TPSS gives Cr2WMoN4 [P3m1] a near-Fermi-level density of states (DOS, window half-width ≈ 0.4 eV) of 0.586 states/eV per atom.
revTPSS gives BaMnGe [P4/nmm] a near-Fermi-level density of states (DOS, window half-width ≈ 0.4 eV) of 0.797 states/eV per atom, a spin polarization near the Fermi level of -30.52 % and a maximum atom-resolved spin moment of 2.368 μB. Experimentally, it has an ordered moment of 3.7 μB (for Mn, by neutron diffraction).
PBEsol predicts that WNi [P4/mmm] has a near-Fermi-level density of states (DOS, window half-width ≈ 0.4 eV) of 0.887 states/eV per atom.
PBE+D3(BJ) predicts that HfTiV2Zn12 [I4/mmm] has a near-Fermi-level density of states (DOS, window half-width ≈ 0.4 eV) of 0.566 states/eV per atom and a highest zone-center phonon frequency of the computed cell of 277.1 cm-1.
LDA predicts that an ultrathin sheet of TiPtS3Te (remark: doubtful) has a near-Fermi-level density of states (DOS, window half-width ≈ 0.4 eV) of 0.264 states/eV per atom.
r²SCAN+SOC predicts that a Bi atom occupying a vanadium lattice site (Bi_V) (site 2 of 2) in VSiC2 [P3m1] (Bi doping level: 25%) has a near-Fermi-level density of states (DOS, window half-width ≈ 0.4 eV) of 0.240 states/eV per atom.
optB88-vdW gives an Ir atom occupying a Pt lattice site (Ir_Pt) (next to 3 Co and 9 Pt) in CoPt3Cu2 [P3m1] (Ir doping level: 16.7%) a near-Fermi-level density of states (DOS, window half-width ≈ 0.4 eV) of 0.836 states/eV per atom, a spin polarization near the Fermi level of -23.58 %, a M_tot per cell of 3.853 μB and a maximum atom-resolved spin moment of 1.769 μB.
PBE gives a Se atom occupying a S lattice site (Se_S) (next to 3 Co and 1 S) in FeCo3S8 [R-3] (substituted fraction x = 1/16) a near-Fermi-level density of states (DOS, window half-width ≈ 0.4 eV) of 0.432 states/eV per atom, a spin polarization near the Fermi level of 58.63 %, a M_tot per cell of 5.96 μB and a maximum atom-resolved spin moment of 0.887 μB.